Compound  Symmetry  Functional  Remark  Result  measured
Zr4NbN5  #166  DFT (r2SCAN)  -  theoretical density 7.439 g/cm3; average nearest-neighbour interatomic distance 2.269 Å; length of lattice vector a 3.222 Å; length of lattice vector c 39.32 Å; average distance from the Nb site to its 6 nearest neighbors 2.245 Å  -
1T-CrTe2  -  r²SCAN+rVV10  -  theoretical density 6.518 g/cm3; average nearest-neighbour interatomic distance 2.700 Å; length of lattice vector a 3.834 Å; length of lattice vector c 6.148 Å; average distance from the Cr site to its 6 nearest neighbors 2.700 Å  a = 3.79, c = 6.1 Å (1T, quoted from earlier experiment)
CdPb4Te5  #139  hybrid DFT (HSE06)  -  theoretical density 7.846 g/cm3; average nearest-neighbour interatomic distance 3.112 Å; length of lattice vector a 4.573 Å; length of lattice vector c 31.96 Å; average distance from the Te site to its 6 nearest neighbors 3.222 Å  -
CaGaF5  #12  DFT (r2SCAN)  -  theoretical density 3.377 g/cm3; average nearest-neighbour interatomic distance 1.928 Å; length of lattice vector a 7.530 Å; unit-cell parameter b 8.105 Å; length of lattice vector c 3.833 Å; conventional unit cell angle β 120.6 deg  -
AgSbSe2  #166  DFT-PBEsol  -  theoretical density 7.059 g/cm3; average nearest-neighbour interatomic distance 2.815 Å; length of lattice vector a 4.070 Å; length of lattice vector c 19.07 Å; average distance from the Ag site to its 6 nearest neighbors 2.792 Å  density = 6.6 g/cm³ (rhombohedral)
ScCl3  #176  DFT-PBEsol  -  theoretical density 2.306 g/cm3; average nearest-neighbour interatomic distance 2.496 Å; length of lattice vector a 8.706 Å; length of lattice vector c 3.320 Å; average distance from the Sc site to its 9 nearest neighbors 2.828 Å  ScCl3 (R-3): density = 2.4 g/cm³ (298 K)
LuMn2Sn2  #139  DFT-PBEsol  not the ground state  theoretical density 8.599 g/cm3; average nearest-neighbour interatomic distance 2.721 Å; length of lattice vector a 4.161 Å; length of lattice vector c 11.65 Å; average distance from the Lu site to its 16 nearest neighbors 3.413 Å  -
SrNi2GaAl  #119  DFT (r2SCAN)  -  theoretical density 5.678 g/cm3; average nearest-neighbour interatomic distance 2.602 Å; length of lattice vector a 4.109 Å; length of lattice vector c 10.45 Å; average distance from the Ni site to its 5 nearest neighbors 2.472 Å  -